Crystal & Space group & System & Theory & Remark & Result & measured \\
\hline
alpha-BaZn2As2 & Pnma, #62 & structure from r2SCAN relaxation & evGW0 & - & calculated band gap 1.0 eV & BaZn2As2 (tetragonal ThCr2Si2-type (beta), I4/mmm): band gap 0.23 eV (ceramic, four-probe dc conductivity) \\
CsCl-type ScPt & - & - & MS2 & - & lattice constant a 3.273 Å & a = 3.268 Å (diffraction) \\
rocksalt titanium carbide & - & - & OFR2 & - & isotropic shear modulus 189 GPa; isotropic Young's modulus 458 GPa; isotropic Poisson's ratio 0.211; elastic constant C11 536 GPa; elastic constant C12 128 GPa; elastic constant C13 128 GPa & shear modulus 186 GPa (single crystal, 298 K, carbon-deficient, C/Ti 0.91), Young's modulus 448 GPa (298 K), Poisson's ratio 0.19 (face centered cubic), C11 500 GPa (NaCl structure), C12 113 GPa \\
orthorhombic chromium monoboride & - & - & RPBE & - & spin moment of Cr 0.00 μB & - \\
TeI4 & I41/amd & - & r2SCAN+D4 & - & volume 43 Å³/atom & - \\
CsErZnSe3 & Cmcm, #63 & geometry: r2SCAN-rVV10 & LC-ωPBE & 4f levels left out & calculated least direct gap 7.79 eV & optical gap 2.56 eV (for the face normal to the 10.9 Å axis, at an unstated temperature, by optical absorption, on a single crystal) \\
lithium metagermanate & Cmc21, #36 & - & vdW-DF2 & - & isotropic shear modulus 42.5 GPa; isotropic Young's modulus 106 GPa; isotropic Poisson's ratio 0.244; elastic constant C11 126 GPa; elastic constant C12 40.6 GPa; elastic constant C13 40.3 GPa & - \\
FeTe2O5Br & P21/c & - & r2SCANh & - & net moment 0.0 μB/atom & - \\
AlO(OH) & Pmn21 & - & rev-vdW-DF2 & - & elastic constant C33 346 GPa; elastic constant C44 168 GPa; elastic constant C66 126 GPa & - \\
cadmium antimonide & Pbca, #61 & - & BLYP & - & bulk modulus 28 GPa & - \\
BN & F-43m & - & LAK & - & isotropic shear modulus 407 GPa; isotropic Young's modulus 900 GPa; isotropic Poisson's ratio 0.105; elastic constant C11 825 GPa; elastic constant C12 157 GPa; elastic constant C13 157 GPa & shear modulus 405 GPa (cubic, polycrystal, 298 K, binderless sintered, grain size 2-12 um), Young's modulus 900 GPa (cubic, polycrystal, 298 K, binderless sintered, grain size 2-12 um), Poisson's ratio 0.12 (cubic, polycrystal, 298 K), C11 820 GPa, C12 190 GPa (cubic, 298 K) \\
BaNiF4 & Cmc21 & - & HSE06+D3 & - & energy of formation -3.3 eV/atom & - \\